crystal & space group & system & method & remark & result & experiment \\
\hline
MgCu3Zn2 & - & (10-10) film, about 11 Å thick & HSE06 hybrid DFT & - & vacuum work function 4.12 eV & - \\
As₂Ga₃P & Cc, No. 9 & (010) surface plane, slab thickness = 5.9 Å & r2SCAN meta-GGA & - & VBM depth below vacuum 5.32 eV & - \\
CsRbTlSb (cesium rubidium thallium antimonide) & Imm2, No. 44 & (100) surface plane, slab thickness = 9.2 Å & MS-B86bl & - & VBM depth below vacuum 1.99 eV & - \\
ordered Sn₀.₂Ge₀.₈S₀.₈Te₀.₂ & R3m, No. 160 & (112̄0) surface plane, slab thickness = 7.8 Å & TM & - & electron affinity (EA) 4.00 eV & - \\
As₃Sc₈Se₄ & C2/m, No. 12 & S on the Se site (site 1 of 3), x_S = 12.5% & r2SCAN+D3(BJ)-ATM & - & DOS within ~0.4 eV of EF 0.454 states/eV per atom & - \\
At₂Bi₃LiO₄ & Amm2, No. 38 & (110) surface plane, slab thickness = 7.9 Å & r2SCAN meta-GGA & - & VBM depth below vacuum 4.50 eV & - \\
Hf₃Se₂ (hafnium selenide) & - & neutral Se vacancy in a sheet, supercell of 20 atoms & HSE06 hybrid DFT & doubtful & vacuum work function 3.82 eV & - \\
bridgmanite (MgO₃Si) & - & H on the O site (4-fold site), sublattice concentration 1/24 & GW (G₀W₀@r2SCAN) & - & calculated largest energy gap near the Fermi level 4.887 eV; calculated ε(lowest unoccupied) − ε(highest occupied) 2.696 eV & undoped MgO3Si (enstatite, Pbca): band gap = 8.8 eV (300 K, normal-incidence specular reflectance) \\
Ag₂MgSeSnTe₃ & Cm, No. 8 & - & HSE06 hybrid DFT & - & average distance between Te and its 4 nearest neighbours 2.795 Å; average distance between Se and its 4 nearest neighbours 2.633 Å & - \\
Y₂MnSe₄ (yttrium manganese selenide) & I4₁/amd, No. 141 & Ga on the Mn site, sublattice concentration 1/4 & r2SCAN meta-GGA & - & energy of substitution 1.27 eV & - \\
AsIn₃N₂ & P3m1, No. 156 & Ge on the As site (site 2 of 2), sublattice concentration 1/6 & r2SCAN+D3(BJ)-ATM & doubtful: the moment doesn't fit the electron count, so bands are partly filled on this k-mesh & total magnetization of the cell 0.748 μB; largest local spin magnetic moment μ_spin 0.089 μB & - \\
NiSe & P63/m & (0001) surface, 5.6 Å film & PBEsol+DMFT & - & largest paramagnetic-state d-shell local moment at long times 0.193 μB; maximum equal-time d-shell moment 1.085 μB; quasiparticle mass enhancement factor m*/mb 1.425 & - \\
Sr₂Au₄Al₃Ge (strontium gold aluminum germanide) & P4̄m2, No. 115 & - & MGGAC & - & DOS within ~0.4 eV of EF 0.387 states/eV per atom & - \\
BrHORb₂ & P2₁/m, No. 11 & - & HSE06 hybrid DFT & - & length of lattice vector a 7.077 Å; unit-cell edge length b 4.491 Å; unit-cell edge length c 8.990 Å; density 3.276 g/cm^3; ⟨dNN⟩ 2.158 Å; angle β between the conventional lattice vectors a and c 108.1 degrees & a = 6.918, b = 4.483, c = 8.85 Å (single crystal, single-crystal X-ray diffraction, on the paper's own axes) \\
Zr3Ni4Si4 & Immm & - & r2SCAN+rVV10 & - & DOS within ~0.4 eV of EF 0.375 states/eV per atom & - \\
Ag5Se2S & Imm2 & (100) surface, 4.4 Å film & DFT (PBEsol) & doubtful & DOS within ~0.2 eV of EF 0.322 states/eV per atom & - \\
Bi2Se2Te & - & S substituting for Se (3-fold site) in a sheet, 12.5% S & r2SCAN+D4 & - & calculated largest energy gap near the Fermi level 1.248 eV; calculated ε(lowest unoccupied) − ε(highest occupied) 1.248 eV & - \\
ordered Sc₄AsSe₂.₅S₀.₅ & Immm, No. 71 & - & PET-OMAD-S (machine-learned potential) & - & cell volume per atom 19.4 A^3/atom & - \\
CrF₆Ge₂ & P1̄, No. 2 & two-dimensional structure, thickness of 2 layers & BEEF-vdW & - & electron affinity (EA) 3.16 eV & - \\
Fe-Co compound Fe₄Co₃ & I4/mmm, No. 139 & (101) surface plane, slab thickness = 8.3 Å & r2SCAN meta-GGA & - & ⟨dNN⟩ 2.394 Å; slab thickness between the outermost nuclei 7.844 Å; shortest interatomic distance 2.357 Å & - \\
Sr₂ZnS₃ (strontium zinc sulfide) & Pnma, No. 62 & Bi on the Zn site, sublattice concentration 1/8 & r2SCAN meta-GGA & - & energy of substitution 3.87 eV & - \\
LiLa₂FeO₆ (lithium lanthanum iron oxide) & R3̄, No. 148 & Si on the Fe site, sublattice concentration 1/4 & r2SCAN+rVV10 & not the ground state & total magnetization of the cell 10 μB; largest local spin magnetic moment μ_spin 2.425 μB & - \\
MgCdPt3Si & R3m & - & LAK & doubtful: the average over energy may be far from the value at the Fermi level itself, and can even change the other way & DOS within ~0.4 eV of EF 0.241 states/eV per atom & - \\
Ca-Ag-Al compound CaAg₆Al₆ & C2/m, No. 12 & neutral Al vacancy (site 2 of 2), supercell of 26 atoms & DFT-LDA & - & DOS within ~0.4 eV of EF 0.314 states/eV per atom & - \\
NaRhS₂ (sodium rhodium sulfide) & P3̄m1, No. 164 & - & DFT (PBEsol) & - & cell volume per atom 17.5 A^3/atom & - \\
2H-MoSe₂ & - & Ga on the Mo site, sublattice concentration 1/8 & rVV10 & doubtful & total magnetization of the cell 0.256 μB; largest local spin magnetic moment μ_spin 0.054 μB & - \\
LaSe₂ (lanthanum selenide) & C2/m, No. 12 & neutral interstitial Cu atom, supercell size: 24 atoms, chemical potential limit: Se-rich & PET-MAD-S 1.6 (machine-learned potential) & - & ΔEf 1.07 eV & - \\
Na₂TiO₃ (sodium titanium oxide) & C2/c, No. 15 & (001) surface plane, slab thickness = 7.5 Å & PBEsol+U & - & VBM depth below vacuum 4.75 eV & - \\
ordered Cd₀.₈Zn₀.₂Se₀.₂Te₀.₈ & I4̄m2, No. 119 & neutral Te-on-Cd antisite (next to 2 Se and 2 Te), 30-atom host supercell, chemical potentials taken from the elemental phases & HSE06 hybrid DFT & - & ΔEf 3.08 eV & - \\
weberite-type Gd₃O₇Ta & C222₁, No. 20 & Se on the O site (site 3 of 5), sublattice concentration 1/28 & SevenNet-0+D3(BJ) (machine-learned potential) & - & energy of substitution 4.90 eV & - \\
Nb2IrCo3 & P63/mmc & - & MACE-MPA-0 (machine-learned potential) & - & B0 234 GPa & - \\
MgFeF₄ (magnesium iron fluoride) & C2/c, No. 15 & (001) surface plane, slab thickness = 3.6 Å & r2SCAN+rVV10 & - & calculated E_gap 1.51 eV & - \\